Computed values

Ga substituting for Zn (site 4 of 6) in MgZn3S2Se2 (P3m1) (1 in 18) was studied in optPBE-vdW, where its calculated max. energy gap near E_F equals 1.204 eV and its calculated HOMO-LUMO energy gap ΔE_HL equals 0.000 eV. In experiments on AgSnF6 (P-1), a = 5.204, b = 5.253, c = 5.632 Å (powder, on the paper's own axes). Within DFT-r2SCAN, AgSnF6 (P-1) is found to have an a of 5.162 Å, a lattice constant b of 5.167 Å and a c lattice constant of 5.672 Å. Within PBEsol+DMFT, Ba₂IrCuS₅O (Cm, no. 8) is found to have a highest long-lived on-site d-electron moment in the paramagnetic (PM) phase of 0.002 μ_B, a max. d-shell μ_inst of 0.292 μ_B and a quasiparticle mass renormalization of 1.000. Within r2SCAN+D3(BJ), HfV₃N₄ (Pm-3m, no. 221) (remark: doubtful: the cell and its end members may not have kept one structure) is found to have an energy of mixing ΔE_mix (reference states: HfN and VN, both in space group Fm-3m) of 72.01 meV per atom. V substituting for Y (site 1 of 2) in cubic Y2O3 (Ia-3) (1 in 16) was studied in PBEsol+SOC, where its total magnetic moment per cell equals 2 μ_B, its largest atomic spin magnetic moment equals 1.825 μ_B and its largest magnitude of the atomic orbital moment μ_L equals 0.248 μ_B. Within DFT-HSE06, NaLa₂FeO₆ (R-3, no. 148) is found to have a calculated max. energy gap near E_F of 2.829 eV, a calculated HOMO-LUMO energy gap ΔE_HL of 2.829 eV and a largest atomic spin magnetic moment of 2.749 μ_B. Within rVV10, substitutional silicon on the sulfur site (Si_{S}) (site 3 of 3) in HfS₃ (P2₁/m, no. 11) (substituted fraction x = 1/24) is found to have a calculated HOMO-LUMO energy gap ΔE_HL of 0.053 eV. CoPd₃PtNi₄ (Fmm2, no. 42) was studied in DFT-r2SCAN, where its density ρ equals 11.60 g/cc, its mean NN distance equals 2.553 Å, its a equals 3.685 Å, its lattice constant b equals 11.20 Å, its c lattice constant equals 11.21 Å and its mean interatomic distance between platinum and its 12 nearest neighbouring atoms equals 2.638 Å. Within DFT-r2SCAN, a (100)-oriented surface of Sr₂Pt₂Al₃ (C2/m, no. 12) (4.9 Å thick) is found to have a surface formation energy of 0.96 J/m². A (110)-oriented surface of Ti₃MoGa₂ (P4/mmm, no. 123) (11.3 Å thick) was studied in WC, where its E_vac − E_F equals 4.50 eV. A neutral silver-on-scandium antisite (Ag_{Sc}) in Sc₂AgGa (P4/mmm, no. 123) (32-atom supercell) was studied in DFT-r2SCAN, where its density of states within about 0.4 eV of the Fermi energy equals 0.657 states/eV per atom. Within DFT-HSE06, a (101)-oriented surface of tetragonal VIr (8.7 Å thick) is found to have a density of states within about 0.2 eV of the Fermi energy of 0.511 states/eV per atom. Within DFT-PBEsol, substitutional molybdenum on the hafnium site (Mo_{Hf}) in Hf₂Ni₉As (P4/mmm, no. 123) (substituted fraction x = 1/8) is found to have a substitution energy E_sub of 2.27 eV. Within optB86b-vdW, a (10-10) film of Li₃YAs₂ (roughly 11 angstroms thick, using the ordered phase's crystallographic axes) (remark: doubtful: the gap is so narrow that the bands may be crossed or inverted) is found to have a calculated lowest direct bandgap of 0.292 eV. Within rVV10, substitutional selenium on the sulfur site (Se_{S}) in BH₃S (Pmc2₁, no. 26) (substituted fraction x = 1/12) (remark: doubtful: the cell isn't fully relaxed) is found to have a substitution energy E_sub of 0.84 eV. MnFe8Pt2Pd (Pm) was studied in DFT-PBEsol (remark: not the ground state), where its a equals 5.125 Å, its lattice constant b equals 3.798 Å and its c lattice constant equals 8.120 Å. Within DFT-r2SCAN, substitutional copper on the zinc site (Cu_{Zn}) (4-fold site) in LaZn₃N₃ (P6₃/mmc, no. 194) (substituted fraction x = 1/18) (remark: doubtful: the moment doesn't fit the electron count, so bands are partly filled on this k-mesh) is found to have a total magnetic moment per cell of 0.525 μ_B and a largest atomic spin magnetic moment of 0.155 μ_B. Substitutional phosphorus on the sulfur site (P_{S}) (site 6 of 6) in MgPb₃Sn₂S₆ (P3m1, no. 156) (substituted fraction x = 1/18) was studied in r2SCAN+rVV10 (remark: doubtful: it includes the strain energy of another functional's geometry), where its substitution energy E_sub equals 2.19 eV. Substitutional sulfur on the fluorine site (S_{F}) in a sheet of UO₂F₂ (substituted fraction x = 1/14) was studied in PBEsol+U, where its total magnetic moment per cell equals 1 μ_B and its largest atomic spin magnetic moment equals 0.639 μ_B. La₃AlS₆ (R3, no. 146) was studied in DFT-HSE06, where its formation energy from the elements equals -1.98 eV/atom. Ag₂CuAl₂ (Imm2, no. 44) was studied in DFT-r2SCAN, where its a equals 2.933 Å, its lattice constant b equals 3.774 Å and its c lattice constant equals 13.87 Å. Substitutional gallium on the tin site (Ga_{Sn}) in perovskite BaSnO₃ (substituted fraction x = 1/8) was studied in optPBE-vdW (remark: doubtful), where its total magnetic moment per cell equals 0.000 μ_B and its largest atomic spin magnetic moment equals 0.000 μ_B. Within MS1, Sr₃PbO₅ (P-43m, no. 215) is found to have a V/N of 19.0 Å3/atom. Within HSE12, a (11-20)-oriented surface of V₄AgGaC₂ (P-6m2, no. 187) (4.3 Å thick) (remark: doubtful: it includes the strain energy of another functional's geometry) is found to have a surface formation energy of 2.39 J/m². In experiments on PbI2 (P3m1), the volume is 41.84 Å³/atom (diffraction). 6H-PbI₂ was studied in MACE-MPA-0+D3(BJ) (machine-learned potential), where its V/N equals 42.5 Å3/atom. Within HSE12, a (100)-oriented surface of AcOBr (P4/nmm, no. 129) (8.5 Å thick) is found to have a valence band maximum below the vacuum level of 6.54 eV. Within DFT (LDA), a (010)-oriented surface of CdS (Pmmn, no. 59) (6.4 Å thick) (remark: doubtful: it includes the strain energy of another functional's geometry) is found to have a surface formation energy of 0.39 J/m². Within DFT-r2SCAN, a (101)-oriented surface of HfO₂ (P4₂/nmc, no. 137) (14.6 Å thick) is found to have a surface formation energy of 1.34 J/m². CoPtNi₃ (I4mm, no. 107) was studied in DFT-HSE06, where its density of states within about 0.2 eV of the Fermi energy equals 0.378 states/eV per atom, its degree of spin polarisation around E_F equals -38.79 % and its largest atomic spin magnetic moment equals 2.097 μ_B. Within r2SCAN+rVV10, fcc Rh is found to have a density of states within about 0.4 eV of the Fermi energy of 1.335 states/eV per atom. Within DFT-PBEsol, substitutional cadmium on the gallium site (Cd_{Ga}) in BaPd₃Ga₂ (P6/mmm, no. 191) (substituted fraction x = 1/12) is found to have a density of states within about 0.4 eV of the Fermi energy of 0.309 states/eV per atom. A (10-10) film of Sc₃Pt₂ (thickness ≈ 12 Å) was studied in WC+SOC, where its density of states within about 0.2 eV of the Fermi energy equals 0.806 states/eV per atom.